Calculated properties

| Compound | Symmetry | Case | Functional | Remark | Longitudinal speed of sound in a polycrystal [km/s] | Transverse speed of sound in a polycrystal [km/s] | Elastic Debye temperature [K] | experiment |
|---|---|---|---|---|---|---|---|---|
| B1 PbS | - | - | MACE-MPA-0 (machine-learned potential) | - | 3.388 | 1.861 | 205.2 | longitudinal speed of sound = 3450 m/s, or 3.45 km/s (300 K, ultrasonic pulse-echo), transverse speed of sound = 1900 m/s (300 K, ultrasonic pulse-echo), Debye temperature = 227 K (cubic, single crystal) |
| zinc blende Si0.5Ge0.5 | No. 216 | - | DFT (PBE) | - | 6.265 | 3.854 | 451.2 | - |
| L12 TiPt3 | No. 221 | in the TiAl3 lattice | SevenNet-0 (machine-learned potential) | - | 4.121 | 1.754 | 235.5 | - |
| ThSn3 | Pm-3m | on the lattice of ThRh3 | DFT (PBEsol) | - | 6.630 | 3.415 | 444.1 | - |
| PtCuIn | No. 216 | - | MACE-MPA-0 (machine-learned potential) | - | 3.211 | 0.917 | 118.3 | - |
| zinc blende HgS | - | in the CdS lattice | PET-OMat-S (machine-learned potential) | - | 3.323 | 1.543 | 174.3 | unstrained HgS (cinnabar, P3121): longitudinal speed of sound = 2.4 km/s, transverse speed of sound = 1.27 km/s; unstrained HgS (phase not stated): Debye temperature = 152 K (calorimetric, extrapolated to 0 K) |
| Ga3PAsSb | No. 8 | - | DFT (PBEsol) | - | 4.862 | 2.827 | 325.9 | - |
| NiSi2 | Fm-3m | - | GFN1-xTB (tight binding) | - | 5.004 | 1.262 | 174.0 | - |
| TiMo | No. 221 | - | SevenNet-0 (machine-learned potential) | - | 5.631 | 2.156 | 290.1 | - |
| face-centered cubic Ac | - | - | CHGNet 0.3.0 (machine-learned potential) | - | 1.909 | 0.718 | 67.96 | - |
| antiperovskite Sc3InC | No. 221 | - | DFT (PBE) | - | 6.723 | 4.227 | 519.9 | - |
| Cs2SnI6 double perovskite | - | - | r2SCAN+SOC | - | 1.941 | 1.083 | 100.0 | - |
| La3Pd3As4 | I-43d | - | MACE-MPA-0 (machine-learned potential) | - | 3.465 | 1.452 | 172.3 | - |
| Te-I | - | - | SevenNet-0 (machine-learned potential) | doubtful: it relaxed to a cell whose proportions differ from the given one's by over 8% | 3.151 | 1.165 | 123.1 | longitudinal speed of sound = 2610 m/s, transverse speed of sound = 1.41 km/s (polycrystal, 98% dense, ultrasonic pulse-echo), Debye temperature = 153 K (low temperature limit) |
| Zn2Ta2O7 | Fd-3m | - | MACE-MPA-0+D3(BJ) (machine-learned potential) | - | 5.740 | 3.147 | 452.4 | - |
| BaCaZr2O6 | Fm-3m | - | MACE-MPA-0 (machine-learned potential) | - | 7.270 | 4.077 | 548.8 | - |
| Ba2PbSnO6 | No. 225 | - | SevenNet-l3i5+D3(BJ) (machine-learned potential) | - | 5.562 | 3.186 | 424.0 | - |
| MnZnTe2 | R-3m | - | DFT (PBE) | - | 3.505 | 1.825 | 209.1 | - |
| CrTe | Fm-3m | - | PET-OMat-S (machine-learned potential) | - | 3.859 | 2.027 | 235.6 | - |
| rock salt CdO | - | - | CHGNet 0.3.0 (machine-learned potential) | - | 4.371 | 2.082 | 291.8 | Debye temperature = 255 K (NaCl structure, diffraction, neutral-atom scattering factors, X-ray Debye-Waller factors) |
| Mn6FeCu | No. 200 | - | PET-OMat-S (machine-learned potential) | - | 5.305 | 3.230 | 475.4 | - |
| PdTe2 | No. 205 | - | DFT (PBEsol) | - | 3.920 | 1.863 | 217.3 | PdTe2 (trigonal CdI2 type, P-3m1): Debye temperature = 202 K (single crystal, calorimetric, thermal relaxation calorimetry) |
| rock-salt CdTe | Fm-3m | - | DFT (PBE) | - | 3.220 | 1.647 | 179.3 | CdTe (cubic, F-43m): Debye temperature = 160 K; CdTe (zincblende, F-43m): longitudinal speed of sound = 3.35 km/s, transverse speed of sound = 1.7 km/s (300 K) |
| fcc Ir | Fm-3m | - | SevenNet-0 (machine-learned potential) | - | 4.291 | 1.719 | 237.3 | longitudinal speed of sound = 5.38 km/s (298 K), transverse speed of sound = 3050 m/s (fcc), Debye temperature = 420 K (low-temperature value) |